According to r2SCAN, Te2S in C2 has a V/N of 32.1 Å³ per atom. At the r2SCAN level, Ca3B2N4 in R-3 shows a magnetization M of 0.00 μB/atom. According to r2SCAN, LiNiH2 in R-3m has a mass density of 3.78 g/cm³, an E_coh of 2.84 eV/atom and a total DOS at the Fermi energy of 0.239 per eV per atom. At the r2SCAN+rVV10 level, NaCaLaN2 in P3m1 shows a V/N of 16.9 Å³ per atom. At the r2SCAN level, Na6SrSb2S9 in R-3 shows a mass density of 2.80 g/cm³ and an E_coh of 3.16 eV/atom. At the r2SCAN level, RbNaZnTe2 in C2/m shows a V/N of 37.8 Å³ per atom. At the isotropic Eliashberg theory in PBEsol level, θ-CuGa2 in P4/mmm shows a superconducting transition temperature from isotropic Eliashberg theory of 0.1 K. At the r2SCAN level, SrRuZnH6 in R3m shows a mass density of 4.44 g/cm³, a decomposition energy (negative if stable) of 49 meV per atom and an E_coh of 2.95 eV/atom. At the r2SCAN level, CaSbO2I in I4mm shows a mass density of 5.16 g/cm³, a decomposition energy (negative if stable) of 39 meV per atom and an E_coh of 4.30 eV/atom. According to HSE06, BeB2Se4 in I-4 has a calculated bandgap of 2.84 eV. According to HSE06, Cs2ZrCl6 in Fm-3m has a calculated direct band gap of 4.97 eV. Measurements on Cs2ZrCl6 (Fm-3m) find an optical gap of 4.77 eV (nanostructure, UV-visible absorption onset). At the PBEsol level, TaNb2GaB4 in P-6m2 shows a heat of formation of -0.73 eV/atom. At the r2SCAN level, Na2FeAgAs2 in P-4m2 shows a magnetization M of 0.00 μB/atom. At the r2SCAN level, Hf2Zr3Ir3S in P6_3/mcm shows a magnetization M of 0.00 μB/atom. At the r2SCAN level, Sc3ZrN4 in Pm-3m shows a magnetization M of 0.00 μB/atom. According to r2SCAN+rVV10, Ca2PbBr6 in P-31m has a calculated direct band gap of 4.16 eV. At the HSE06+D3 level, AsSBr in Ama2 shows a calculated direct band gap of 2.78 eV, a mass density of 3.57 g/cm³ and a decomposition energy (negative if stable) of 68 meV per atom. At the r2SCAN level, LuZn3Ga in I4mm shows a V/N of 17.2 Å³ per atom. According to PBE, Ba2Ir2I in R-3m has a mass density of 7.95 g/cm³, a decomposition energy (negative if stable) of -194 meV per atom, an E_coh of 4.74 eV/atom and a total DOS at the Fermi energy of 0.88 per eV per atom. At the r2SCAN level, CaCu5-type ThNi5 shows a √⟨v_F²⟩ of 3.00 10⁵ m/s and an ω_p²(majority spin) − ω_p²(minority spin) of 1.3 eV². According to r2SCAN, Zr2Tc in Cmcm has a V/N of 19.6 Å³ per atom. According to r2SCAN+rVV10, KTiO2 in R-3m has a max. atomic moment of 0.66 μB, a magnetic polarization J of 0.00 T, an abs((N_↑ − N_↓)/(N_↑ + N_↓)) at E_F of 0.0 % and an energetic preference for ferromagnetism over the lowest-lying alternative ordering of -4 meV per magnetic atom. According to a calculation of effective masses (r2SCAN on HSE06's structure, without spin-orbit coupling), In2Si2O7 in C2/m has a ⟨m_h*⟩ of 5.76 m_e, a conduction-band density of states effective mass of 0.38 m_e, an effective electron mass m_n* in the direction of lowest mass of 0.37 m_e, a heaviest principal electron mass of 0.43 m_e, an energy separation to the next conduction band at the CBM of 3.56 eV and a hole density-of-states effective mass of 15.15 m_e. According to G0W0 with spin-orbit coupling, BaMgBiH in P3m1 has a calculated bandgap of 1.94 eV.